DFT results

PET-OMAD-S (machine-learned potential) run on Cd1 Hg1 Mg1 S3 (#156) finished: V/N = 24.2 Å3/atom
rev-vdW-DF2 run on Cr2Ga2SeS5 (Cm), spins ferromagnetic finished: V/N = 19.7 Å3/atom
r2SCAN run on Zn3In2Se6 (R3), +2.25% uniaxial strain along [11-20] finished: V/N = 26.0 Å3/atom
OFR2 run on Cr (Im-3m), -0.5% biaxial strain in the (001) plane finished: V/N = 11.0 Å3/atom [observed: unstrained Cr (Im-3m): volume 11.99 Å³/atom (diffraction)]
PBEsol run on Au2 Cu1 Sn4 (#166) finished: V/N = 22.3 Å3/atom
HSE12 run on NaCd2GaO4 (I-42m) finished: V/N = 14.7 Å3/atom
PBEsol run on Ba2 Pd1 Ru1 Zn1 (#44) finished: V/N = 24.0 Å3/atom
r2SCAN run on Au1 Se1 Tl1 (#63) finished: V/N = 29.6 Å3/atom
PET-OMat-S+D3(BJ) (machine-learned potential) run on B1 Ga1 In2 P4 (#39) finished: V/N = 19.9 Å3/atom
MS-PBEl run on Al4 Fe1 Sc2 Si2 (#139) finished: V/N = 16.8 Å3/atom
PET-MAD-S 1.6 (machine-learned potential) run on Hf4ZrTiN4O6 (Cm), at 6 GPa finished: V/N = 13.2 Å3/atom
r²SCAN+rVV10 run on V2SSe3 (Pmn21), -1.5% biaxial strain in the (001) plane finished: V/N = 19.7 Å3/atom
r2SCAN run on Cl6 Cu1 Ni1 Rb2 (#164), (0001) plane strained biaxially by +2% finished: V/N = 25.6 Å3/atom
OFR2 run on MgAuSb (P63mc) finished: V/N = 22.2 Å3/atom
rev-vdW-DF2 run on Mo4Te7Se (Cm) finished: V/N = 24.8 Å3/atom
LDA run on WAl8 (I4/mmm), +2% biaxial strain in the (001) plane finished: V/N = 15.7 Å3/atom
PBEsol run on Mo1 Pb1 Se4 (#2) finished: V/N = 25.0 Å3/atom
PBEsol run on Fe1 Sn1 U1 (#189) (remark: doubtful) finished: V/N = 18.3 Å3/atom
PBEsol run on sodium bismuth sulfide (#166), initial space group R-3m finished: V/N = 23.4 Å3/atom
vdW-DF-C09 run on Ag7 Pb1 (#225) finished: V/N = 18.1 Å3/atom
WC run on Cd1 N1 O2 Ta1 (#99) finished: V/N = 12.9 Å3/atom
PET-OMat-S (machine-learned potential) run on Cr5 Ta4 Ti1 (#123) finished: V/N = 14.8 Å3/atom
MS-PBEl run on C1 In1 W2 (#194) finished: V/N = 14.6 Å3/atom
PBEsol run on stannite copper cadmium tin selenide (#121) finished: V/N = 24.1 Å3/atom [observed: volume 24.26 Å³/atom (diffraction)]
PBEsol run on zirconia (#12) finished: V/N = 14.7 Å3/atom [observed: ZrO2 (P21/c): volume 11.70 Å³/atom (diffraction)]
r2SCAN run on chalcopyrite copper indium sulfide (#122) finished: V/N = 21.2 Å3/atom [observed: volume 21.04 Å³/atom (diffraction)]
r2SCAN run on YHfPt6 (P4/mmm) finished: V/N = 16.6 Å3/atom
r2SCAN run on N2 Pb1 Si1 (#122) finished: V/N = 13.6 Å3/atom
r2SCAN run on C1 Mo1 V2 (#63) finished: V/N = 11.3 Å3/atom
PBEsol run on Cd5SSe4 (I4/m) finished: V/N = 21.7 Å3/atom
PBEsol run on Ca2 O8 Si3 (#12), (001) plane strained biaxially by -0.5% finished: V/N = 10.4 Å3/atom
HISS run on HfTiZr4Sn4 (P4/m) finished: V/N = 21.9 Å3/atom